DFT results

CAM-B3LYP predicts that α-K2Hg3Sn2S8 (structure from r2SCAN with the rVV10 vdW correction) has a calculated E_g (direct) of 5.56 eV.
CAM-B3LYP gives Na6Si3OS8 in P21/c (structure from r2SCAN relaxation) a calculated E_g (direct) of 7.52 eV.
Experiment gives BiTeCl (P63mc) a band gap of 0.77 eV (an absorption edge that doping may raise slightly, at 5 K, by infrared transmission, on thin flakes). r2SCAN meta-GGA gives BiTeCl in P63mc a calculated E_g (direct) of 1.67 eV.
Experimentally, CdP4 (P21/c) has a band gap of 1.15 eV (monoclinic, polycrystal, thermal gap from electrical measurements, resistivity and Hall constant). B3LYP predicts that CdP4 in P21/c (structure from r2SCAN relaxation) has a calculated E_g (direct) of 1.71 eV.
B3LYP gives SrMgSnSe4 in Fdd2 (on the r2SCAN+rVV10 structure) a calculated E_g (direct) of 3.18 eV.
HSEsol gives K2CuGa3Se6 in C2/c a calculated E_g (direct) of 2.36 eV.
r2SCAN0 predicts that orthorhombic LaFeO3 (geometry: r2SCAN+U) has a calculated E_g (direct) of 5.09 eV.
r2SCANh predicts that orthorhombic YF3 in Pnma has a calculated E_g (direct) of 9.87 eV.